| Crystal | Space group | System | Functional | Remark | Result | experimental value |
|---|---|---|---|---|---|---|
| TaMo$_3$Se$_6$Te$_2$ | P3m1, no. 156 | - | rev-vdW-DF2 | - | density of states within about 0.4 eV of the Fermi level 0.291 states/eV per atom; spin polarisation near the Fermi level -1.61 %; largest spin moment on one atom 0.174 μB | - |
| BaCaHf$_2$O$_6$ (barium calcium hafnium oxide) | Fm$\bar{3}$m, no. 225 | - | r²SCAN+rVV10 | doubtful | hole mass (harmonic mean over directions) 1.288 m_e | - |
| HgAlInS2Te2 | C2 | - | r²SCAN | - | density 5.273 g/cm³; mean distance to the nearest neighbour 2.457 Å; lattice constant a 8.416 Å; lattice constant b 11.05 Å; lattice constant c 6.093 Å; β of the conventional cell 132.7 ° | - |
| MgSn$_2$I$_6$ (magnesium tin iodide) | C2/m, no. 12 | - | rev-vdW-DF2 | - | bulk modulus 15 GPa | - |
| Lu$_2$ScAuO$_6$ (lutetium scandium gold oxide) | P$\bar{1}$, no. 2 | - | GGA-PBEsol | - | mean electron effective mass 1.77 electron masses | - |
| VPt$_2$S$_6$ (vanadium platinum sulfide) | R$\bar{3}$, no. 148 | (0001)-layered antiferromagnetic order | r²SCAN | - | net magnetic moment 0.00 μB per atom | - |
| PtAg$_3$ intermetallic | I4/mmm, no. 139 | - | HSE06 | - | bulk modulus 122 GPa | - |
| ZnSnP$_{14}$ (zinc tin phosphide) | Pnma, no. 62 | +1.5% [010] uniaxial strain | r²SCAN0 | - | calculated band gap 2.75 eV | unstrained ZnSnP14 (Pnma): band gap = 1.6 eV |
| CuAgTlAlS$_4$ | I$\bar{4}$, no. 82 | - | WC | - | calculated smallest direct gap 0.348 eV | - |
| CaAgAs (calcium silver arsenide) | P$\bar{6}$m2, no. 187 | - | SCAN | - | density of states within about 0.2 eV of the Fermi level 0.111 states/eV per atom | - |
| chlorine azide (N$_3$Cl) | Cmc2$_1$, no. 36 | at a pressure of 2 GPa | HSE06+D3 | - | mean electron effective mass 1.26 electron masses | - |
| Zn$_2$SeTe | P3m1, no. 156 | - | r²SCAN | - | hole mass (harmonic mean over directions) 0.324 m_e | - |
| Ca$_4$MgTe$_5$ (calcium magnesium telluride) | R$\bar{3}$m, no. 166 | at a pressure of 1.5 GPa | r²SCAN | - | hole mass (harmonic mean over directions) 0.382 m_e | - |
| HfPt$_2$S$_2$Se$_4$ | P3m1, no. 156 | at a pressure of 1.5 GPa | HSE06+D3 | - | volume 20.8 Å³ per atom | - |
| PtBaRb₂O₄ | I4̄m2 | - | optB88-vdW | doubtful: a missing or small moment may come from starting with too little spin, or none | density of states within about 0.2 eV of the Fermi level 1.427 states/eV per atom | - |
| NiPd$_2$CuSn$_4$ intermetallic | C2/m, no. 12 | - | SevenNet-l3i5 (machine-learned potential) | - | formation energy -0.32 eV per atom | - |
| platinum(IV) sulfide (PtS$_2$) | Pnnm, no. 58 | - | PBEsol+SOC | - | density of states within about 0.2 eV of the Fermi level 0.422 states/eV per atom | - |
| AgTaO3 | C2/m | at 6 GPa | r²SCAN | - | calculated smallest direct gap 2.416 eV | - |
| TiCrN (titanium chromium nitride) | P4/nmm, no. 129 | - | GGA-PBEsol | - | volume 10.1 Å³ per atom | - |
| La5Ni2Ag2In2 | Pbam | - | GGA-PBE | - | formation energy -0.39 eV per atom | - |
| TiPdPb intermetallic | F$\bar{4}$3m, no. 216 | - | GLLB-SC | - | calculated band gap 0.42 eV | - |
| V$_2$Mn$_3$CoPb$_2$ intermetallic | R3m, no. 160 | - | GGA-PBEsol | - | elastic constant C44 64.43 GPa; Poisson's ratio (Hill average) 0.347; longitudinal speed of sound in a polycrystal 5.052 km/s; transverse speed of sound in a polycrystal 2.444 km/s; elastic Debye temperature 342.6 K | - |
| Rh$_3$Zn$_2$Sb (rhodium zinc antimonide) | P$\bar{3}$m1, no. 164 | -1.6% [11$\bar{2}$0] uniaxial strain | PET-MAD-S 1.6 (machine-learned potential) | - | volume 14.4 Å³ per atom | - |
| CSi$_5$ | C222, no. 21 | (010) biaxial strain, ε = +4.5% | HSE06 | - | calculated band gap 0.38 eV | - |